DFT results

Calculations on Al6P5As [P-4m2] (+1.6% uniaxial strain along [001]) with HSE06 yield a calculated minimum direct band gap of 2.256 eV.
Calculations on SrCu2O2 [I4_1/amd] ([001] axis strained uniaxially by -1%) with HSE03 yield a calculated minimum direct band gap of 3.027 eV. Measurements on unstrained SrCu2O2 (I41/amd) find a band gap of 3.34 eV (polycrystal, spectroscopic ellipsometry).
With HSE06, we obtain for Ca2CdTe3 [P-3m1] (on the lattice of Ca2MgTe3) a calculated minimum direct band gap of 2.411 eV.
With PBEsol, we obtain for Li2PtO3 (lithium platinate) [C2/m] ([100] axis strained uniaxially by +2.25%) a calculated minimum direct band gap of 2.001 eV. As measured, unstrained Li2PtO3 (C2/m) has a band gap of 2.3 eV (UV-visible reflectance).
With PBEsol, we obtain for Ti2Ni2GeSi [R3m] (with the lattice vectors of Ti2Pt2GeSi) a calculated minimum direct band gap of 0.933 eV.
With HSE06, we obtain for Ba3Pb2SnS6 [C2] a calculated minimum direct band gap of 2.577 eV.
Calculations on Ag2HgSiS2Te2 [Fmm2] with HSE06 yield a calculated minimum direct band gap of 0.882 eV and a hole conductivity effective mass (directional harmonic mean) of 0.500 m_0.
With PBE0, we obtain for Zr2TiPt3GeSi2 [Imm2] (applied [010]–[001] shear of +2.25%) a calculated minimum direct band gap of 2.561 eV.
With HSE06, we obtain for ScInAl2N4 [P2/m] a calculated minimum direct band gap of 3.175 eV.
With GW (G0W0@r2SCAN), we obtain for Bi3SbO2Te4 [Cm] a calculated minimum direct band gap of 1.320 eV.
Calculations on SnV2O6 [C2/c] (on the lattice of SnNb2O6) with HISS+SOC yield a calculated minimum direct band gap of 2.016 eV.
Calculations on Cu2InGaS4 [I-4] with GW (G0W0@PBEsol) yield a calculated minimum direct band gap of 2.938 eV.
With HSE06, we obtain for NaLaHfO4 [P4/nmm] a calculated minimum direct band gap of 4.976 eV.
With DD-r2SCANH, we obtain for CCl2F2 [Fdd2] (at 1.5 GPa) a calculated minimum direct band gap of 9.925 eV.
With HSE06, we obtain for InAlN2 [Pmm2] a calculated minimum direct band gap of 2.000 eV. Experimentally, Al0.5In0.5N (alloy, wurtzite, P63mc) has an optical gap of 2.56 eV (film, sputtered on sapphire, degenerate n-type 10^20-10^21 cm-3, Burstein-Moss shifted).
Calculations on TlAlPAs [P3m1] with M06-2X yield a calculated minimum direct band gap of 2.615 eV.
Calculations on In2Ga2S3Se [Cm] ((100) in-plane biaxial strain of +1%) with HISS yield a calculated minimum direct band gap of 2.015 eV.
Calculations on RbSnS2F [P21/m] with HSE06 yield a calculated minimum direct band gap of 3.014 eV.
Calculations on AgIn2AsTe2 [I-4m2] with sX-LDA yield a calculated minimum direct band gap of 0.243 eV.
Calculations on Pb3ZnSTe3 [R3m] with r2SCAN0 (remark: doubtful: this method may have relaxed the cell to another structure than the given one) yield a calculated minimum direct band gap of 1.859 eV.
Calculations on Cd2BiSbO6 [R-3] with LDA yield a calculated minimum direct band gap of 1.925 eV.
Calculations on Sr2SiO4 (distrontium silicate) [P2_1/m] with revPBE0 yield a calculated minimum direct band gap of 6.902 eV, a Voigt–Reuss–Hill shear modulus of 22.92 GPa, a Young's modulus (Voigt–Reuss–Hill average) of 61.11 GPa, a polycrystalline Poisson's ratio ν (Hill average) of 0.333, a longitudinal sound speed in the polycrystalline material of 4.702 km s⁻¹ and a polycrystalline transverse sound velocity of 2.352 km s⁻¹.
With mTASK, we obtain for BeZnSn2P2As2 [P1] a calculated minimum direct band gap of 1.735 eV.
Calculations on CoBiS [Pmn2_1] with HSE12s (remark: doubtful) yield a calculated minimum direct band gap of 0.675 eV.